| Compound | Space group | Case | Functional | Remark | Result | experimental value |
|---|---|---|---|---|---|---|
| orthorhombic Sc3Hf2ZrIr6 | Cmmm, #65 | - | optB88-vdW | - | theoretical VBM–CBM gap 0.00 eV | - |
| K2PdS2 | Cmc21 | (010) surface, 22.9 Å film | PET-MAD-S 1.6 (machine-learned potential) | - | surface formation energy 0.62 J/m^2 | - |
| tetragonal Nb2AlW12 | I4/m, #87 | - | GGA-PBEsol | - | B0 282 GPa | - |
| hexagonal ZrSe2 | P63mc, #186 | two-dimensional structure, 2 layers | rev-vdW-DF2 | - | hole conductivity effective mass (directional harmonic mean) 0.176 m0 | - |
| tetragonal Sc3BiTe2 | I4/mmm, #139 | - | r²SCAN+SOC | doubtful: it includes the strain energy of another functional's geometry | formation energy from the elements -1.14 eV/atom | - |
| (100)-oriented tetragonal MgGa2SiN4 surface | I-42m, #121 | 11.4 Å film | r²SCAN | - | mean nearest-neighbor separation 1.820 Å; distance between the top and bottom atomic planes of the slab 11.03 Å; minimum distance between any two atoms 1.698 Å | - |
| hexagonal UAuSn | P63/mmc, #194 | - | BEEF-vdW | - | electronic DOS in a window of about ±0.2 eV centered on the Fermi energy 1.051 states/eV per atom; spin polarisation of the electronic states near the Fermi level 38.02 %; highest spin magnetic moment among all atomic sites 2.869 μB | UAuSn (alloy, P63/mmc): ordered moment = 1.1 μB (for U, neutron powder diffraction) |
| 1T-SiTe2 | - | Ru substituting for Si, 1 in 9 | r²SCAN+rVV10 | - | a-axis lattice constant 3.794 Å; c lattice constant 6.702 Å; mean dopant–neighbour distance over the 6 closest atoms 2.640 Å; per-atom volume change ΔV/V0 -0.803 % | - |
| Nb2MnPd | P4/mmm | (110) surface, 8.1 Å film | LDA | doubtful: it includes the strain energy of another functional's geometry | surface formation energy 2.42 J/m^2 | - |
| orthorhombic SrO2 | Cmcm, #63 | K substituting for Sr, 1 in 12 | GGA-PBEsol | - | substitution energy E_sub 3.66 eV | - |
| (010)-oriented orthorhombic CuPS surface | Pnma, #62 | 5.3 Å film | r²SCAN+rVV10 | - | theoretical Eg^dir 1.394 eV | - |
| Ta3Al2C | P4132 | Ni substituting for Al, 1 in 16 | HSE | - | theoretical HOMO-LUMO energy gap ΔEHL 0.000 eV | - |